Calculated properties

[LDA] potassium in Im3̄m, ε_[110] = -2%, uniaxial: volume = 58.3 Å³ per atom [experiment: unstrained K (Im-3m): volume 71.77 Å³/atom (66 K, diffraction)]
[GGA-PBEsol] Al₂BAs₃ in I4̄m2: lowest optical phonon at the zone centre (negative if imaginary) = 80.83 cm⁻¹, mean lattice thermal conductivity at 300 K = 38.64 W/(m K), lattice thermal conductivity across the c axis at 300 K = 44.49 W/(m K), mean lattice thermal conductivity at 300 K with a single isotope of each element = 39.01 W/(m K)
[GGA-PBEsol] rock-salt cesium fluoride in Fm3̄m, -3% equibiaxial strain in (001): lowest optical phonon at the zone centre (negative if imaginary) = 87.93 cm⁻¹
[PET-OMat-S (machine-learned potential)] GaAl₂P₂Sb in Cm: bulk modulus = 66 GPa
[GGA-PBEsol] β-gallium nitride (remark: without LO-TO splitting): top optical phonon = 534 cm⁻¹ [experiment: highest zone-centre phonon 552 cm⁻¹]
[PBEsol on HSE06 bands + spin-orbit coupling] ordered In₀.₅Al₀.₅P₀.₅As₀.₅ in P3m1: electron mobility at 300 K (mean over directions) = 825.6 cm²/(V s), electron mobility at 300 K (in the basal plane) = 889.3 cm²/(V s), electron mobility at 300 K (along c) = 698.4 cm²/(V s), electron mobility at 300 K (in the strained plane, on average) = 889.3 cm²/(V s), electron mobility at 300 K (normal to the strained plane) = 698.4 cm²/(V s), hole mobility at 300 K (mean over directions) = 187.6 cm²/(V s)
[LDA] zinc-blende boron phosphide, pressure: 2 GPa: mean electron mass = 0.31 electron masses [experiment: BP (zincblende, F-43m) at ambient pressure: electron mass 0.67 m_e (300 K)]
[GGA-PBE] rock-salt hafnium carbide in Fm3̄m, pressure: 16 GPa: density of states within about 0.2 eV of the Fermi level = 0.140 states/eV per atom
[GGA-PBEsol] Zr₂TaWN₂ in P4mm: density of states within about 0.2 eV of the Fermi level = 0.797 states/eV per atom, shear modulus (Hill average) = 67.17 GPa, Young's modulus (Hill average) = 178.1 GPa, elastic constant C11 = 319.1 GPa, elastic constant C12 = 236.6 GPa, elastic constant C13 = 75.38 GPa
[GGA-PBEsol] TiCu in Pmma: net moment = 0.07 μB per atom
[GGA-PBE] Al₃NP₂ in Imm2: mean electron mass = 0.35 electron masses
[PET-OMAD-S (machine-learned potential)] rock-salt lead selenide, pressure: 4 GPa (remark: without LO-TO splitting): top optical phonon = 80 cm⁻¹ [experiment: PbSe (NaCl type, Fm-3m) at ambient pressure: zone-centre TO phonon 44 cm⁻¹ (77 K)]